[r2SCAN-L] orthorhombic TiSi3O8 in Cmmm: volume per atom = 8.5 Å³ per atom
[PBEsol] triclinic Ge4S7O in P1: volume per atom = 22.4 Å³ per atom
[r2SCAN] trigonal CsAlBiH in P3m1: volume per atom = 30.5 Å³ per atom
[r2SCAN] InB3N4 in Pm: volume per atom = 8.7 Å³ per atom
[r2SCAN+rVV10] monoclinic AlSiTe3 in C2/m: volume per atom = 29.2 Å³ per atom
[PBEsol+SOC] blue gold (AuIn2): volume per atom = 23.1 Å³ per atom [experiment: volume = 22.91 Å³/atom (diffraction)]
[PET-OMAD-S (machine-learned potential)] monoclinic hafnium molybdate in C2/c, +1% isotropic strain within the (001) plane: volume per atom = 12.9 Å³ per atom
[PBEsol] tetragonal Au2Nb3 in I4/mmm, at 3 GPa: volume per atom = 17.2 Å³ per atom [experiment: Au2Nb3 (I4/mmm) at ambient pressure: volume = 17.34 Å³/atom (diffraction)]
[r2SCAN+rVV10] HfVS2Te2 in P-3m1: volume per atom = 23.0 Å³ per atom
[WC] rhombohedral RbGaH in R-3m: volume per atom = 23.6 Å³ per atom
[HSE06] trigonal LaAu2InO4 in P-3m1: volume per atom = 17.2 Å³ per atom
[HSE06] CsAuF6 in R-3m: volume per atom = 19.8 Å³ per atom
[r2SCAN] rhombohedral ordered GaP0.8Sb0.2 in R3m: volume per atom = 21.8 Å³ per atom
[MACE-MPA-0 (machine-learned potential)] Mg2MnRuAl2 in Cmmm: volume per atom = 18.9 Å³ per atom
[SG4] rhombohedral BaRh2As in R-3m: volume per atom = 21.4 Å³ per atom
[SevenNet-0 (machine-learned potential)] Ba2MgS2BrCl in I4mm: volume per atom = 29.9 Å³ per atom